Simulation summary

| compound | space group | case | theory | remark | result | experimental value |
|---|---|---|---|---|---|---|
| ordered Bi2S1.5Te1.5 | C2/m | freestanding sheet, 2L | PBE+D3(BJ) | - | E_vac − E_VBM 5.10 eV | - |
| Mo4AlCP2 | P-3m1 | neutral point defect Vac_{Mo} (next to 3 C), calculated in a cell of 32 atoms | DFT-PBE | - | DOS within ~0.4 eV of EF 0.675 states/eV per atom | - |
| LuB2C2 | P4/mbm | - | DFT (LDA) | - | ΔHf -0.46 eV per atom | - |
| GaAl2PAs2 | P3m1 | neutral point defect Al_{As} (next to 3 Al and 1 Ga), +1.5% biaxial epitaxial strain on (0001) (ordered-phase indexing), 24-atom simulation cell, elemental phases as reference | WC | doubtful: it includes the strain energy of another functional's geometry | E_form 2.98 eV | - |
| CrB-type CaSi | - | - | revPBE | doubtful: it includes the strain energy of another functional's geometry | ΔHf -0.51 eV per atom | formation enthalpy -99.2 kJ/mol (give or take 0.023, at 298 K, from vapour pressures by Knudsen effusion) |
| MgIn3Pt4Zn4 | Pmm2 | - | DFT-PBEsol | - | ΔHf -0.44 eV per atom | - |
| AgCuS | Pnma | P substituting for S, 25% P | vdW-DF2 | - | calculated electronic gap between occupied and empty levels 0.000 eV | - |
| GeO2 | I4_1/amd | (001) surface, 11.4 Å slab | LAK | - | E_vac − E_VBM 6.90 eV | - |
| CaBi2O4 | Imma | - | DFT-r2SCAN | - | cell length a 6.878 Å; unit-cell edge length b 7.074 Å; c 9.811 Å | - |
| LiMg3Ag4 | Im-3m | neutral point defect Vac_{Mg}, calculated in a cell of 32 atoms | DFT-PBE | - | mean radial displacement of the defect's first coordination shell (positive outward) -0.103 Å; maximum displacement of a host atom from its unrelaxed position 0.107 Å | - |
| Ta3Ge5Si | C2 | - | rVV10 | - | DOS within ~0.4 eV of EF 0.315 states/eV per atom | - |
| L10 NiZn | - | (110) surface, 9.4 Å slab | DFT-PBEsol | - | DOS within ~0.2 eV of EF 0.486 states/eV per atom | - |
| CdInAlO4 | R3m | point defect Pb_{In}, at a (0001) biaxial strain of +1.5% (ordered structure's axes), site fraction 1/4 | DFT-PBEsol | - | substitution energy 2.12 eV | - |
| CsGeI3 | R3m | neutral I vacancy, 45-atom cell, from the pure elements | DFT-PBEsol | - | E_form 2.07 eV | - |
| ordered W0.5Mo0.5S2 | Cm | freestanding sheet, 1 ML | PBE+D3(BJ) | - | ΔHf -0.88 eV per atom | - |
| IClF6 | Cm | - | PET-MAD-S 1.6+D3(BJ) (machine-learned potential) | - | alloy formation enthalpy from the Cmc21 parent compounds IF3 and ClF3 7.524 meV atom⁻¹ | - |